| Crystal | Space group | Case | Theory | Theoretical E$_g$^dir [eV] | lab value |
|---|---|---|---|---|---|
| orthorhombic Ge$_2$CO$_6$ | C222 | at the lattice parameters of Si$_2$CO$_6$ | r²SCAN | 4.965 | - |
| In4Ga4SSe7 | Pm | -2.4% uniaxial strain along [010] | r2SCAN+D3(BJ) | 1.125 | - |
| orthorhombic CdZn$_2$O$_3$ | Imm2 | -1.5% isotropic strain within the (001) plane | HSE06@PBE | 1.724 | - |
| wurtzite ZnTe | - | - | GW (G₀W₀@PBE) | 2.088 | ZnTe (P63mc): band gap = 2.3 eV (nanostructure, micro-photoluminescence of single nanowires at room temperature) |
| Zn2HfSnO6 | R3 | -1.5% uniaxial strain along [0001] | HSE06@PBE | 4.326 | - |
| monoclinic BiSbNb$_2$Cl$_{16}$ | C2 | under uniaxial strain of +3% in the [010] direction | HSE06@PBE | 2.761 | - |
| corundum-type In$_2$O$_3$ | R-3c | -2.4% isotropic strain within the (0001) plane | HSE06@PBE | 2.768 | unstrained In2O3 (Ia-3): band gap = 2.6 eV |
| monoclinic ordered Mg$_{0.5}$Zn$_{0.5}$O | Cm | at 2 GPa | r²SCAN | 2.537 | Mg0.5Zn0.5O (alloy, P63mc): band gap = 4.5 eV (film) |
| Ga4SbP3As2 | Cm | - | HSE06@PBE | 0.908 | - |
| rhombohedral BaCdF$_4$ | R-3m | - | GW (G₀W₀@PBE) | 7.083 | - |
| In2GaAlN4 | Cm | +0.75% uniaxial strain along [100] | HSE06@PBE | 1.731 | - |
| orthorhombic Rb$_2$Au$_2$Ti$_2$PN$_3$ | Fmm2 | - | vdW-DF-cx | 0.866 | - |
| rock-salt PbTe | Fm-3m | - | PBEsol+SOC | 0.223 | smallest direct gap = 0.32 eV (rocksalt, 300 K) |
| monoclinic ordered In$_{0.75}$Ga$_{0.25}$N | Pm | +3.6% shear deformation between [010] and [100] | PBEsol0 | 1.661 | - |
| triclinic Li$_3$AlAs$_2$Mo$_2$O$_{14}$ | P-1 | under uniaxial strain of +2.4% in the [001] direction | r2SCAN+rVV10 | 3.185 | - |
| trigonal ordered Cd$_{0.5}$Zn$_{0.5}$O | P3m1 | +4.5% shear deformation between [0001] and [1-100] | PBE0 | 1.948 | - |